Calculated properties

Q: What does r2SCAN meta-GGA give for As substituting for S (next to 3 Ti) in ZrTiS4 (P-3m1) (under +1% of biaxial strain in the (0001) plane, 6.25% As)?
A: The calculated energy gap between occupied and unoccupied states is 0.000 eV.

Task: estimate the GGA-PBEsol result for Nb₅TaAs₃P₃ (#8).
Answer: E_form -0.9 eV per atom

Q: What does SevenNet-0 (machine-learned potential) give for W₂Mo₂ZrHf (#44)?
A: The mean atomic volume is 19 Å^3/atom.

Q: What does PBE0 give for the (110) surface of Cd2V2O7 (C2/m) (5.5 Å film)?
A: The electron affinity (EA) is 3.9 eV.

Task: estimate the GGA-PBEsol result for N-site C in BN (#36) (under +1% of biaxial strain in the (11-20) plane, 1 in 16).
Answer: lattice parameter along the a axis 2.543 Å, b 4.448 Å, lattice parameter c 4.247 Å, ⟨d⟩ from the doped site to its 4 NNs 1.585 Å and relative variation of the volume per atom 0.221 %

Q: What does DFT-LDA give for Mo₂S₃Se (#8)?
A: The calculated band gap is 0.8 eV.
In the lab, Mo2S3Se (alloy, P63/mmc) shows an optical gap of 1.79 eV (1 layer, photoluminescence).

Task: estimate the GGA-PBEsol result for the (110) surface of TiHfN₂ (#123) (6.6 Å film).
Answer: average nearest-neighbor distance ⟨dNN⟩ 2.119 Å, slab thickness between the outermost nuclei 4.547 Å and shortest interatomic distance d_min 1.991 Å

Q: What does r2SCAN meta-GGA give for Se-site I in Mn₂SSe (#166) (1 in 7) (remark: doubtful)?
A: The total spin moment per cell is 0.007 μB and the maximum local spin moment is 4.245 μB.

Task: estimate the GGA-PBE result for N-site F in Ta₆CN₂ (#162) (1 in 6).
Answer: substitutional energy 2.4 eV

Task: estimate the GGA-PBE result for the (11-20) surface of Ca2NCl (P-3m1) (5.4 Å film).
Answer: electron affinity (EA) 2.2 eV

Task: estimate the PW91 result for the (100) surface of Ga2AlPAs2 (I-4m2) (7.9 Å film) (remark: doubtful: it includes the strain energy of another functional's geometry).
Answer: γ_surf 0.7 J/m^2

Q: What does GGA-PBE give for Si2GeN4 (P21/m)?
A: The calculated band gap is 3.4 eV.

Q: What does GGA-PBE give for the (001) surface of Ta2TiC3 (Immm) (14.1 Å film)?
A: The γ_surf is 3.6 J/m^2.

Q: What does GGA-PBEsol give for the (010) surface of NbScSiGe (#26) (5.2 Å film)?
A: The average nearest-neighbor distance ⟨dNN⟩ is 2.533 Å, the slab thickness between the outermost nuclei is 4.387 Å and the shortest interatomic distance d_min is 2.464 Å.

Task: estimate the PET-OMat-S (machine-learned potential) result for NbTiO₄ (#119).
Answer: mean atomic volume 13 Å^3/atom

Q: What does GGA-PBEsol give for the (110) surface of sphalerite-type CdSe (12.9 Å film)?
A: The E_vac − E_VBM is 5.7 eV.
When CdSe (wurtzite, P63mc) is measured, the ionisation energy is 6.62 eV ((110) face, photothreshold).

Q: What does r²SCAN+rVV10 give for the neutral Cu self-interstitial in Cu₂As (#129) (24-atom cell, Cu-rich) (remark: doubtful: it includes the strain energy of another functional's geometry)?
A: The E_f is 1.0 eV.

Q: What does GGA-PBEsol give for NiPdGe₂ (#31)?
A: The mean atomic volume is 15 Å^3/atom.

Task: estimate the revPBE+D3 result for a 2D form of BiSbSeTe₂ (#160) (1 layer).
Answer: calculated minimum vertical band gap 1.047 eV

Task: estimate the GGA-PBE result for the (110) surface of NbAs2 (C2/m) (12.4 Å film).
Answer: workfunction 5.0 eV

Q: What does GGA-PBEsol give for the (100) surface of rutile (TiO₂) (9.2 Å film)?
A: The E_vac − E_VBM is 7.7 eV.
In experiments on TiO2 (P42/mnm), the ionisation energy is 7.36 eV (single crystal, (001) face, photoelectron spectroscopy).

Task: estimate the WC result for N-site O (site 2 of 4) in MoTiN₂ (#156) (6.25% O) (remark: doubtful).
Answer: total spin moment per cell 0.030 μB and maximum local spin moment 0.006 μB

Q: What does RPBE give for the (11-20) surface of TaNbC2 (P-6m2) (7.3 Å film)?
A: The workfunction is 3.9 eV.

Q: What does r2SCAN meta-GGA give for a neutral Sb vacancy (next to 6 In) in InSb (#63) (24-atom cell, Sb-rich) (remark: doubtful: it includes the strain energy of another functional's geometry)?
A: The E_f is 1.0 eV.